First-principles data

compound  symmetry  case  theory  remark  result  experiment
CaFe₄Sb₁₂ skutterudite  -  -  r²SCAN  -  theoretical band gap 0.00 eV  band gap = 0 eV (filled skutterudite, a metal, no gap)
CaAg₂Al₃  P6/mmm  (101̄0) face  r²SCAN  -  surface energy 1.00 J/m2  -
CuPt-ordered GaAlAs2  R3m  -  PBEsol, with the gap widened to HSE06's  -  electronic permittivity with the gap widened to HSE06's 9.6; static permittivity with the gap widened to HSE06's 11.6  -
defect chalcopyrite ZnGa₂Te₄  -  -  HSE06 with spin-orbit coupling where it matters, at 300 K  -  density-of-states mass of the holes in HSE06 0.57 mₑ  -
Cu₂ZnIn₂S₅  Cm  -  AMSET without the carriers' screening of phonons (r²SCAN's bands fitted to HSE06's, with spin-orbit coupling)  -  mobility of electrons at 600 K by AMSET 159 cm²/(V s); peak power factor with electrons at 600 K by AMSET 5.9 μW/(cm K²); Seebeck coefficient with 10¹⁹ electrons per cm³ at 600 K by AMSET -177 μV/K; peak figure of merit with electrons at 600 K for an assumed lattice 0.29; mobility of electrons at 600 K by AMSET along the second-best axis 157 cm²/(V s); rate at which polar phonons scatter electrons in the pure crystal at 600 K 54.2 per ps  -
beta-V₂N  -  -  phonons alone in PBEsol, at 300 K  -  mean free path of electrons at 300 K 4.3 nm  -
scheelite-type YAsO4  I41/a  -  HSE06  -  theoretical band gap 6.14 eV  -
La₂SnTe  I4₁/amd  -  r²SCAN  -  bulk modulus 51 GPa  -
Mg₅Sn₂  P4₂/mnm  -  r²SCAN+rVV10  -  magnetic moment 0.00 μB/atom  -
Ba₂O(SeO₄)  C2/m  -  r²SCAN0  -  theoretical band gap 5.00 eV  -
Ti₃AlO  Cmcm  -  r²SCAN  -  phonon-limited resistivity at 300 K along the best direction in r2SCAN, with any correction for spin-orbit coupling 26.79 μΩ cm  -
Ta4MoFe  P4/mmm  -  r²SCAN  -  volume 16.4 Å³/atom  -
Hf₂ZrN₄  Cmcm  -  an independent-particle absorption spectrum (r²SCAN, shifted to HSE06's gap)  -  theoretical height of the onset of absorption above the band gap 0.81 eV; birefringence at 589 nm 0.823; refractive index at 589 nm 3.42  -
BiAl(BO3)2  R-3  carriers: electrons  HSE06 without spin-orbit coupling, over all directions  -  electron effective mass 1.89 m_e  -
Ba₃In₂O₅F₂  I4/mmm  -  HSE06  -  magnetic moment 0.00 μB/atom  -
defect chalcopyrite ZnGa2S4  I-4  -  HSE06  -  least vertical distance from the electrons' band to the next, near its edge, in HSE06, up to 5 eV 0.69 eV  -
Ruddlesden–Popper Sr₃Ti₂O₇  -  -  HSE06, of the electrons alone, at long wavelengths  -  birefringence 0.027; refractive index 2.121  -
Li₃NiFe₄O₈  P1  -  r²SCAN+U  -  theoretical band gap 1.03 eV  -
rankinite (Ca₃Si₂O₇)  -  -  r²SCAN  -  formation energy -3.30 eV/atom  formation enthalpy = -3940.1 kJ/mol (298 K)
chalcopyrite ZnGeP₂  -  -  HSE06  -  complexity factor of the electrons in HSE06 4.2; electron mass in HSE06, in the lightest direction 0.30 mₑ; electron mass in HSE06, in the heaviest direction 0.45 mₑ; least vertical distance from the electrons' band to the next, near its edge, in HSE06 0.00 eV; assured complexity factor of the electrons in HSE06 4.2; assured density-of-states mass of the electrons in HSE06 1.00 mₑ  -
cubic Laves phase ZrCo₂  -  -  r²SCAN  -  density 8.29 g/cm³; energy above competing phases 34 meV/atom; cohesive energy 5.26 eV/atom; states at Fermi level 0.63 per eV per atom  density = 8.46 g/cm³
V₂GeN  P6₃/mmc  -  r²SCAN  -  formation energy -0.81 eV/atom  -
LaMg₂ZnP₃  P6₃/mmc  -  strained cells' stresses (r²SCAN)  -  longitudinal modulus, as AMSET was given it 120 GPa  -
Sc₄Te₄Se  C2/m  -  r²SCAN+rVV10  -  bulk modulus 54 GPa  -
Zn₅TeSe₄  I4̄m2  -  HSE06  -  magnetic moment 0.00 μB/atom  -
WSn2  Fddd  -  r²SCAN  -  density 11.17 g/cm³; energy above competing phases 268 meV/atom; cohesive energy 4.56 eV/atom; states at Fermi level 0.43 per eV per atom  -
Cd₃BeSe₄  I4̄2m  -  r²SCAN  -  bulk modulus 58 GPa  -
In₂GeTe₄  I4̄  (123) face  r²SCAN+rVV10  may be polar  surface energy 0.31 J/m2  -
Te₂BrCl  C2/m  -  r²SCAN+rVV10  -  lattice thermal conductivity along a at 300 K by the Boltzmann equation in r2SCAN 0.59 W/(m K); lattice thermal conductivity along b at 300 K by the Boltzmann equation in r2SCAN 1.83 W/(m K); lattice thermal conductivity along c at 300 K by the Boltzmann equation in r2SCAN 0.44 W/(m K); free path beyond which half of the heat is carried at 300 K by the Boltzmann equation in r2SCAN 7.0 nm; mean lattice thermal conductivity with one isotope of each element at 300 K by the Boltzmann equation in r2SCAN 0.98 W/(m K); share of the heat-carrying phonons' scattering that is by four-phonon collisions at 300 K by the Boltzmann equation in r2SCAN 13.2 %  -
Ga₂Te₂Se  Cc  -  HSE06  -  theoretical band gap 1.94 eV  Ga2Te2Se (defect zincblende with ordered vacancy planes, F-43m): band gap = 1.22 eV (optical transmission and reflectance)
Nb₂Cu  Fmmm  -  r²SCAN  -  resistivity at 300 K of a square wire 8 nm wide in r2SCAN, with any correction for spin-orbit coupling 21.4 μΩ cm; Drude lifetime of the electrons at 300 K in r2SCAN, with any correction for spin-orbit coupling 7.2 fs; phonon-limited resistivity at 77 K by Ziman's formula in r2SCAN, with any correction for spin-orbit coupling 2.80 μΩ cm; plasma energy in r2SCAN, with any correction for spin-orbit coupling 5.99 eV; rise of the phonon-limited resistivity with temperature at 300 K in r2SCAN, with any correction for spin-orbit coupling 0.365 % per K; ratio of the highest to the lowest resistivity by direction 2.13  -
NaMnAs  P4/nmm  -  r²SCAN  -  shear modulus 28 GPa; Young's modulus 69 GPa  -